Simulation summary

Calculations on Nb6AlSn (Pm-3) with PBEsol yield an average volume per atom of 18 Å³/atom.

Calculations on MgZnO2 (P4/mmm) with SCAN+rVV10 yield an average volume per atom of 9 Å³/atom.

Calculations on TaNbCN (Imm2) with MACE-MPA-0 (machine-learned potential) yield an average volume per atom of 11 Å³/atom.

Calculations on Ca4O3 (P-43m) with PET-OMat-S+D3(BJ) (machine-learned potential) yield an average volume per atom of 21 Å³/atom.

With MACE-MPA-0 (machine-learned potential), we obtain for K2GeClBr3 (Immm) an average volume per atom of 35 Å³/atom.

Calculations on anatase titanium(IV) oxide (I4_1/amd) (biaxial ε∥ = +1%, (100) plane) with GFN1-xTB (tight binding) yield an average volume per atom of 10 Å³/atom. Experimentally, unstrained TiO2 (I41/amd) has a volume of 11.17 Å³/atom (diffraction).

Calculations on RbPF6 (rubidium hexafluorophosphate) (C2/m) with PBEsol yield an average volume per atom of 16 Å³/atom.

Calculations on LiZrIrNi (F-43m) with r²SCAN yield an average volume per atom of 15 Å³/atom.

With r²SCAN, we obtain for Cd3HgS2Se2 (R3m) (+1% biaxial strain in the (10-10) plane) an average volume per atom of 27 Å³/atom.

Calculations on MgRuNiAl (F-43m) with PET-OMat-S (machine-learned potential) yield an average volume per atom of 14 Å³/atom.

With HSE06, we obtain for Zr3Co4Ge4 (Immm) (biaxial ε∥ = -1.6%, (001) plane) an average volume per atom of 14 Å³/atom.

Calculations on Sn7C (Pm) with HSE06 yield an average volume per atom of 29 Å³/atom.

With r²SCAN, we obtain for Ba2Mn4Pb3Ge (Amm2) (remark: not the ground state) an average volume per atom of 27 Å³/atom.

With PBEsol, we obtain for Gd3ZrO (P-4m2) an average volume per atom of 22 Å³/atom.

Calculations on CdSn2Se3 (P-3m1) with MACE-MPA-0 (machine-learned potential) yield an average volume per atom of 26 Å³/atom.

Calculations on LaRh2P2 (I4/mmm) with r²SCAN yield an average volume per atom of 18 Å³/atom.

Calculations on HP1-silicon(IV) sulfide (under 8 GPa) with HSE06+D3 yield an average volume per atom of 18 Å³/atom. As measured, SiS2 (I-42d) at ambient pressure has a volume of 21.34 Å³/atom (diffraction).

Calculations on Hg2Al (P6_3mc) with rMS-RPBEl yield an average volume per atom of 23 Å³/atom.

With OFR2, we obtain for HfZr2Ru3 (P4/mmm) (under uniaxial strain of -1.5% in the [001] direction) an average volume per atom of 17 Å³/atom.

Calculations on orthorhombic tridymite (silicon(IV) oxide) (C222_1) (biaxial ε∥ = +0.5%, (001) plane) with r²SCAN yield an average volume per atom of 15 Å³/atom. In experiments on unstrained SiO2 (C2221), the volume is 15.08 Å³/atom (diffraction).

Calculations on PtGaF6 (C2/m) with rVV10 yield an average volume per atom of 13 Å³/atom.

With PET-OMAD-S (machine-learned potential), we obtain for YGa3Al2N6 (P-4m2) an average volume per atom of 12 Å³/atom.

Calculations on Sc2ZrN3 (Immm) with HSE06 yield an average volume per atom of 11 Å³/atom.

Calculations on α-Ti (P63/mmc) (-0.5% uniaxial strain along [11-20]) with r²SCAN yield an average volume per atom of 17 Å³/atom. When unstrained Ti (P63/mmc) is measured, the volume is 17.66 Å³/atom (diffraction).